C4H16N10O6S (P-1): calculated and measured properties

Volume: calculated: r²SCAN+rVV10 8.62 Å³/atom | lab: 8.96 Å³/atom (120 K, diffraction)